(11-20) GaAl3N4 surface (space group P3m1), d_slab = 7.8 Å | PBE0@PBE | CBM depth below vacuum: 2.54 eV
(001) Ag surface, d_slab = 4.1 Å | PBEsol | vacuum work function: 4.56 eV [experiment: work function 4.64 eV (fcc, single crystal, (001) face)]
InGaSeTe (space group P-6m2), P substituting for Te, 1 in 8 | PBE+D3(BJ) | substitutional energy: 0.82 eV
Ga3P2As (space group I-4m2), neutral Ga vacancy (next to 4 P), 30-atom cell | LDA (remark: doubtful: the moment doesn't fit the electron count, so bands are partly filled on this k-mesh) | total spin moment per cell: 0.877 μ_B | highest spin magnetic moment among all atomic sites: 0.052 μ_B
(110) zinc-blende ZnS surface (space group F-43m), d_slab = 9.5 Å | PBE | CBM depth below vacuum: 3.52 eV [experiment: electron affinity 3.8 eV ((110) face, photoemission ionisation energy minus band gap)]
Al2PAs (space group Pmn2_1), neutral Al-site vacancy (V_Al) (next to 3 As and 1 P), supercell of 32 atoms | r²SCAN (remark: doubtful: the moment doesn't fit the electron count, so bands are partly filled on this k-mesh) | calculated largest spacing between adjacent energy levels near the Fermi level: 0.963 eV | calculated HOMO-LUMO energy gap ΔEHL: 0.000 eV
NaTh3 (space group Pm-3m), neutral interstitial Th (Th_i), supercell of 32 atoms | r²SCAN | average DOS within approximately ±0.4 eV of the Fermi level: 1.316 states/eV per atom
Ge3Si5 (space group Pm), Ga substituting for Si (site 5 of 5), 1 in 20 | PBE | unit cell dimension a: 6.838 Å | b-axis length: 3.956 Å | cell parameter along the c axis: 6.839 Å | mean dopant–neighbour distance over the 4 closest atoms: 2.445 Å | relative variation of the volume per atom: 0.659 %
Sn2PtS3Se3, neutral Se-site vacancy (V_Se) (site 1 of 3) in a sheet, supercell size: 27 atoms, reference: pure elements | MACE-MPA-0 (machine-learned potential) | formation enthalpy: 1.33 eV
Li3Mg (space group Fm-3m) | MEAM (force field) | volume per atom: 20.4 A^3/atom
(11-20) Zn2SSe surface (space group R3m), d_slab = 7.8 Å | PBEsol | ionization potential: 5.87 eV
MnFeGaBi (space group Pmn21), (100) surface, 8.2 Å film | PBE (remark: doubtful: it includes the strain energy of another functional's geometry) | surface energy σ: 0.88 J m⁻²